DFT results

formula, symmetry, case, method, remark, result, measured
Sn3GeSi6, R3m, -, PET-MAD-S 1.6 (machine-learned potential), -, elastic modulus C44 33.04 GPa, -
SrNiO2, Cmcm, spins ferromagnetic, DFT-PBEsol, -, lattice parameter a 3.661 Å; lattice constant b 16.12 Å; lattice constant c 3.707 Å; crystallographic density Dx 5.415 g/cc; mean nearest-neighbor separation 2.016 Å, "SrNiO2 (Cmcm): a = 3.581, b = 16.362, c = 3.915 Å (diffraction, on the paper's own axes)"
tetragonal RuCoPtCu, P4mm, -, DFT-PBEsol, -, crystallographic density Dx 13.86 g/cc; mean nearest-neighbor separation 2.548 Å; lattice parameter a 2.638 Å; lattice constant c 7.204 Å; mean distance between the copper site and the 12 closest atoms 2.644 Å, -
In3P2As, P63mc, -, DFT (LDA), without LO-TO splitting, highest-frequency Γ mode without LO–TO splitting 332 1/cm, -
tetragonal ordered Ba0.5Sr0.5HfO3, P4/mmm, at 3 GPa, DFT-r2SCAN, -, relative volume change -1.616 %, -
L10 FePd, P4/mmm, -, WC, -, net magnetic moment μ 1.6 Bohr magnetons per atom, "Fe0.5Pd0.5 (alloy, Fm-3m): saturation moment per atom = 1.586 μB"
PbZrO3, P4mm, on the lattice of PbTiO3, DFT-r2SCAN, -, calculated band gap Eg 2.5 eV, -
Sr2PtTeO6, I4/m, -, DFT-PBE, -, lattice parameter a 5.760 Å; lattice constant c 8.371 Å; crystallographic density Dx 7.103 g/cc; mean nearest-neighbor separation 2.186 Å, -
matlockite-type BaFCl, P4/nmm, +1% uniaxial strain along [110], DFT (LDA), -, calculated lowest direct band-gap energy E_dir 5.177 eV, -
tetragonal YScPb, I4/mmm, -0.75% biaxial strain in the (001) plane, DFT-r2SCAN, -, average volume per atom 27 A^3/atom, -
TaC, F-43m, -, MS2, -, average volume per atom 14 A^3/atom, TaC (Fm-3m): volume = 11.04 Å³/atom (diffraction)
trigonal HfZr2S3Se3, P3m1, -4.5% uniaxial strain along [11-20], r2SCAN+D3(BJ), -, average Poisson strain 0.797 %, -
Pb2CGe, R3m, on the lattice of Sn2CGe, DFT-r2SCAN, -, calculated band gap Eg 0.0 eV, -
CrZrCN, R3m, -1% biaxial strain in the (0001) plane, DFT-PBEsol, not the ground state, calculated band gap Eg 0.0 eV, -
WC-type NbN, -, -, PET-OMat-S (machine-learned potential), -, bulk modulus 316 GPa, "NbN (hexagonal epsilon-NbN, P63/mmc): bulk modulus = 360 GPa (powder, synchrotron XRD in diamond-anvil cell)"
weberite-type Y3TaO7, C2221, -, DFT-r2SCAN, -, calculated lowest direct band-gap energy E_dir 4.275 eV, -
zincblende BeSe, F-43m, -, DFT-PBEsol, -, static relative permittivity 8, -
monoclinic ScIn2AlO6, Cm, -, DFT-PBE, -, mean distance between the indium site and the 4 closest atoms 2.121 Å, -
monoclinic ordered Sn0.25Ge0.25Si0.5O2, C2, "+2.4% biaxial strain in the (100) plane, other dimensions held", MACE-MPA-0 (machine-learned potential), -, strain-induced change in total energy 2.920 meV atom⁻¹; average of the two in-plane principal stresses (tension taken as positive) 1.183 GPa, -
hexagonal GaSe, P63/mmc, +2% biaxial strain in the (11-20) plane, rev-vdW-DF2, -, average volume per atom 22 A^3/atom, unstrained GaSe (P-6m2): volume = 24.14 Å³/atom (diffraction)
trigonal SiSSe, P3m1, -, r2SCAN+D3(BJ), -, E_f -0.5 eV per atom, -
rhombohedral CuO, R-3m, on the lattice of NiO, SevenNet-l3i5 (machine-learned potential), -, G_VRH 37.81 GPa; modulus of elasticity (Hill average) 105.8 GPa; Poisson's ratio (Voigt–Reuss–Hill average) 0.399; longitudinal wave speed cL in a polycrystal 5.670 km/s; transverse acoustic velocity vT in polycrystalline form 2.322 km/s; Debye characteristic temperature from elastic data 370.5 K, "unstrained CuO (C2/c): shear modulus = 47 GPa (polycrystal, measured elastic data extrapolated to full density), Young's modulus = 125 GPa (polycrystal, measured elastic data extrapolated to full density), Poisson's ratio = 0.31 (polycrystal, measured elastic data extrapolated to full density), Debye temperature = 390 K (calorimetric, low-temperature heat capacity)"
monoclinic ordered Sn0.5Si0.5O2, Pc, -2% biaxial strain in the (001) plane, DFT-r2SCAN, -, average volume per atom 15 A^3/atom, -
orthorhombic HfMoTi2O8, Cmmm, -, optB88-vdW, -, net magnetic moment μ 0.2 Bohr magnetons per atom, -